Simulation summary

* Cd4SSe3 in Pm, -0.8% biaxial strain in the (001) plane: GW (G0W0@HSE06) theoretical direct gap Eg,dir 1.764 eV
* trigonal Sn₃Ti₂S₇Se₃ in P3m1, no. 156, ε_[11-20] = +1.5%, uniaxial: revPBE0 (remark: doubtful: the cells may differ in a second way, such as a distortion that only some of them made, so their differences needn't come from the stated change) theoretical direct gap Eg,dir 1.681 eV
* orthorhombic ordered AlAs₀.₅P₀.₅ in C222, no. 21: TPSSh theoretical direct gap Eg,dir 2.041 eV
* monoclinic Sc₄Se₃STe₂ in C2, no. 5: HSE06 theoretical direct gap Eg,dir 1.895 eV
* tetragonal InBa₂O₃Br in P4/nmm, no. 129, under biaxial strain of +1% in the (001) plane: TASK theoretical direct gap Eg,dir 3.709 eV
* AlPO4 in P21, +2.4% biaxial strain in the (001) plane: HISS theoretical direct gap Eg,dir 8.208 eV
* tetragonal zircon VBiO₄ in I4₁/amd, no. 141, under biaxial strain of -0.8% in the (001) plane: HISS theoretical direct gap Eg,dir 4.140 eV
* trigonal ordered Cd₀.₂₅Zn₀.₇₅Se in P3m1, no. 156, same cell size and shape as CdZn₃S₄: HSE06 theoretical direct gap Eg,dir 2.371 eV; vs experiment: Cd0.25Zn0.75Se (alloy, F-43m): band gap = 2.46 eV (film, 15 K, photoluminescence)
* tetragonal GaAl₄As₄Bi in I-4m2, no. 119: PBEsol theoretical direct gap Eg,dir 0.458 eV
* tetragonal ordered SrSe₀.₇₅Te₀.₂₅ in I4/mmm, no. 139, same cell size and shape as Ba₄Se₃Te: TASK theoretical direct gap Eg,dir 3.957 eV
* orthorhombic ordered MgP₀.₅As₁.₅ in Cmc2₁, no. 36: PBEsol theoretical direct gap Eg,dir 0.763 eV
* monoclinic Al₄NP₂As in Cm, no. 8, same cell size and shape as Ga₄NP₂As: GW (G0W0@r2SCAN) theoretical direct gap Eg,dir 1.448 eV
* tetragonal ZnMg₂O₃ in P4/nmm, no. 129, ε_[100] = +1.5%, uniaxial: HSE06 theoretical direct gap Eg,dir 4.847 eV
* B2PSb in R3m, at 12 GPa: LDA theoretical direct gap Eg,dir 1.881 eV
* triclinic InNa₂AsIBr₅ in P1, no. 1: HSE06 theoretical direct gap Eg,dir 1.871 eV
* LiC2O2 in C2/m: HSE06 theoretical direct gap Eg,dir 4.105 eV